Calculated properties

crystal, space group, system, method, remark, result, experiment
BaSrZr2O6, P4/mmm, -, B3LYP, -, theoretical lowest direct band-gap energy E_dir 5.256 eV, -
PbGe7, I-42m, -, GFN1-xTB (tight binding), -, volume 26.1 A^3/atom, -
lutetium orthoniobate, P-4m2, 8 GPa, HSE06@PBE, -, theoretical lowest direct band-gap energy E_dir 4.456 eV, -
nickel thiophosphate, C2/m, applied [010]–[001] shear of +1.8%, optB88-vdW, -, largest local spin magnetic moment μ_spin 1.056 Bohr magnetons, "unstrained NiPS3 (monoclinic layered honeycomb, C2/m): ordered moment = 1.05 μB (for Ni, quoted from earlier experiment)"
BaCaPd4Bi4, I4/mmm, -, LDA, -, electronic DOS in a window of about ±0.2 eV centered on the Fermi energy 0.541 states/eV per atom, -
Sn5S9Se, -, "ultrathin sheet, +2% in-plane biaxial strain", GGA-PBEsol, doubtful, electron band mass 0.37 m0, -
beta1-NiZn, -, -, GGA-PBE, -, electronic DOS in a window of about ±0.2 eV centered on the Fermi energy 0.313 states/eV per atom; Fermi-surface average of vF 7.029 10⁵ m/s; energy relative to the CsCl-type phase -15.86 meV per atom, -
aluminium tantalate, P-4m2, -, HSE06@PBE, -, theoretical lowest direct band-gap energy E_dir 5.099 eV, -
WMoB4, R-3m, under biaxial strain of -0.75% in the (10-10) plane, PET-OMAD-S (machine-learned potential), -, volume 8.9 A^3/atom, -
Co21In2Ge6, Fm-3m, -, GGA-PBE, -, formation enthalpy 0.15 eV/atom, -
CrAs, P63/mmc, -, GGA-PBE, -, volume 16.2 A^3/atom, CrAs (Pnma): volume = 15.57 Å³/atom (diffraction)
CdMnCl4, -, "ultrathin sheet, +2.4% in-plane biaxial strain", PW91, -, EA 4.54 eV, -
beta-trisilicon tetranitride, -, 5 GPa, SevenNet-l3i5 (machine-learned potential), without LO-TO splitting, top zone-centre optical mode 1042 1/cm, "Si3N4 (beta, P63/m) at ambient pressure: highest zone-centre phonon = 1045 cm⁻¹ (ceramic, 300 K, micro-Raman)"
alpha-mercuric sulfide, -, under biaxial strain of -3% in the (0001) plane, r²SCAN, -, theoretical VBM–CBM gap 1.28 eV, unstrained HgS (P3121): band gap = 2.1 eV (red form)
Si8CGe7, Amm2, +1% [100] uniaxial strain, GFN1-xTB (tight binding), -, volume 21.3 A^3/atom, -
Tl3SbTe3, R3m, applied [0001]–[11-20] shear of +2.25%, GGA-PBEsol, -, theoretical lowest direct band-gap energy E_dir 0.170 eV, -
Fe2Co3Ni3, Pmmm, under biaxial strain of +4.5% in the (001) plane, GGA-PBE, -, electronic DOS in a window of about ±0.2 eV centered on the Fermi energy 0.864 states/eV per atom; DOS spin polarization near EF -63.86 %; largest local spin magnetic moment μ_spin 2.791 Bohr magnetons; E(ε) − E(0) 30.02 meV per atom; mean biaxial stress (tension positive) 8.530 GPa, -
Hf2ZrSnO8, Pmm2, -, MACE-MPA-0 (machine-learned potential), -, frequency of the lowest Γ-point optical mode (negative values denote imaginary frequencies) -84.29 1/cm, -
W2MoSi6, C222, +4.5% shear strain between [001] and [010], GGA-PBEsol, -, E(ε) − E(0) 12.43 meV per atom; τ_shear 6.649 GPa, -
SnZnO2, P4mm, 3 GPa, GLLB-SC, doubtful, direction-averaged hole mass mh (harmonic mean) 0.587 m0, -
dicopper oxide, Pn-3m, "ε_biax = +2.4% in the (111) plane, all other strains zero", PET-OMAD-S (machine-learned potential), without LO-TO splitting, top zone-centre optical mode 598 1/cm, unstrained Cu2O (Pn-3m): highest zone-centre phonon = 637 cm⁻¹ (Γ4- (Γ15-) mode)
CoCu2, P-3m1, -, MACE-MPA-0 (machine-learned potential), -, formation enthalpy 0.10 eV/atom, -
Pa3Sb4, I-43d, -0.5% uniaxial strain along [110], MACE-MPA-0 (machine-learned potential), -, E(ε) − E(0) 0.213 meV per atom; uniaxial stress (tension positive) -0.510 GPa, -
Li2MnNbO4, Imma, +1.5% biaxial strain in the (010) plane, GGA-PBE, -, a-axis lattice constant 5.957 Å; b-axis length 6.094 Å; c 9.092 Å; ρ 4.542 g/cc; average nearest-neighbor distance ⟨dNN⟩ 2.088 Å; shortest bond length from O to its first coordination sphere 2.015 Å, -